Calculated properties

compound & symmetry & system & functional & atomic volume [Å³ per atom] & measured \\
\hline
ordered Ba$_{0.5}$Ca$_{0.5}$Zr$_{0.5}$Ti$_{0.5}$O$_{3}$ & F-43m, no. 216 & - & PBE+U & 13.6 & - \\
AsGa$_{3}$P$_{2}$ & P-4m2, no. 115 & +0.75% uniaxial strain along [100] & GFN1-xTB (tight binding) & 23.1 & - \\
ordered Cd$_{0.5}$Mg$_{0.5}$Te & P3m1, no. 156 & - & r²SCAN & 34.5 & - \\
ordered Sn$_{0.5}$Ge$_{0.5}$O$_{2}$ & F-43m, no. 216 & - & rigid-ion Morse (force field) & 24.7 & - \\
Se$_{2}$Te$_{2}$Zr$_{5}$ & C2/m, no. 12 & -1% biaxial strain in the (100) plane & MACE-MPA-0 (machine-learned potential) & 23.6 & - \\
ordered Mg$_{0.5}$Cd$_{0.5}$S & R3m, no. 160 & +2% biaxial strain in the (0001) plane & GGA-PBEsol & 24.2 & - \\
HfMoN$_{4}$Nb$_{2}$ & P2/m, no. 10 & +2% biaxial strain in the (001) plane & MACE-MPA-0 (machine-learned potential) & 11.3 & - \\
ordered Mg$_{0.5}$Cd$_{0.5}$Se & R3m, no. 160 & -1% biaxial strain in the (10-10) plane & GGA-PBE & 28.0 & - \\
AsIn$_{3}$NP & Pm, no. 6 & - & GGA-PBE & 23.5 & - \\
CdS$_{6}$Sn$_{5}$ & Pm, no. 6 & +1.5% biaxial strain in the (010) plane & rVV10 & 25.7 & - \\
Cu$_{2}$MnSn & Cmcm, no. 63 & -2.25% biaxial strain in the (100) plane & PET-OMat-S (machine-learned potential) & 14.7 & unstrained Cu2MnSn (Fm-3m): volume = 14.72 Å³/atom (diffraction) \\
NbS$_{3}$TeW & Pm, no. 6 & -1% biaxial strain in the (001) plane & PBE+D3(BJ) & 19.2 & - \\
SrCaTi2O6 & P4/mmm & - & DFT-LDA & 11.3 & - \\
Fe3MnPt3Ni & P2/m & - & GGA-PBEsol & 13.0 & - \\
ordered Hf$_{0.5}$Ti$_{0.5}$Se$_{2}$ & P2$_{1}$/m, no. 11 & P21/m order with 25% unlike pairs & GGA-PBE & 22.2 & - \\
GeO$_{6}$Si$_{2}$ & C2, no. 5 & -1% uniaxial strain along [010] & GGA-PBE & 13.4 & - \\
ordered GaSe$_{0.625}$S$_{0.375}$ & P3m1, no. 156 & +1% biaxial strain in the (0001) plane & r2SCAN+D3(BJ) & 23.8 & - \\
NbN (niobium mononitride) & I4$_{1}$md, no. 109 & - & GGA-PBE & 10.9 & NbN (Fm-3m): volume = 10.57 Å³/atom (diffraction) \\
AlCuSSe & R3m, no. 160 & - & PET-MAD-S 1.6 (machine-learned potential) & 20.1 & - \\
ordered Al$_{0.75}$In$_{0.25}$N & P-43m, no. 215 & - & DFT-LDA & 11.3 & - \\
CuIn$_{2}$Sn & P-3m1, no. 164 & - & GGA-PBE & 23.7 & - \\
SnO (stannous oxide) & Fm-3m, no. 225 & - & PW91 & 17.0 & SnO (P4/nmm): volume = 17.46 Å³/atom (diffraction) \\
rock-salt lanthanum mononitride & - & - & r2SCAN+rVV10 & 18.5 & volume = 18.50 Å³/atom (diffraction) \\
Ni4MgSi & P-6m2 & - & GGA-PBEsol & 11.3 & - \\